Computed values

| formula | symmetry | case | method | remark | result | measured |
|---|---|---|---|---|---|---|
| KRbLaYTe4 | P2/m | +1.6% biaxial strain in the (001) plane, other dimensions held | HSE06 | - | calculated E_g 2.24 eV | - |
| Ba3Sc2Cu2O5S2 | I4/mmm, no. 139 | - | PBEsol | - | bulk modulus K 96 GPa | - |
| Ti4CoAg | P4/mmm, no. 123 | - | rMS-RPBEl | - | enthalpy of formation -0.22 eV per atom | - |
| Ge3Pb3C2 | R3m, no. 160 | - | PBEsol | - | elastic constant C33 125.2 GPa; elastic constant C44 6.79 GPa; Hill-averaged Poisson ratio 0.353 | - |
| LiSe | Immm, no. 71 | - | BLYP | - | average DOS within approximately ±0.2 eV of the Fermi level 0.351 states/eV per atom; average band velocity magnitude at E_F 7.069 10⁵ m/s | - |
| monoclinic wolframite-type copper(II) tungstate | - | +1% biaxial strain parallel to (010) | LDA | not the ground state | average DOS within approximately ±0.4 eV of the Fermi level 0.307 states/eV per atom; spin polarisation of the electronic states near the Fermi level -16.88 %; largest local spin magnetic moment μ_spin 0.490 μB | unstrained CuWO4 (P-1): ordered moment = 0.67 μB (for Cu) |
| LuScV2O8 | I-4m2, no. 119 | - | HSE06 | - | calculated E_g 4.40 eV | - |
| Ba2ZnCuAl6 | R-3m, no. 166 | - | r²SCAN+rVV10+SOC | - | calculated E_g 0.00 eV | - |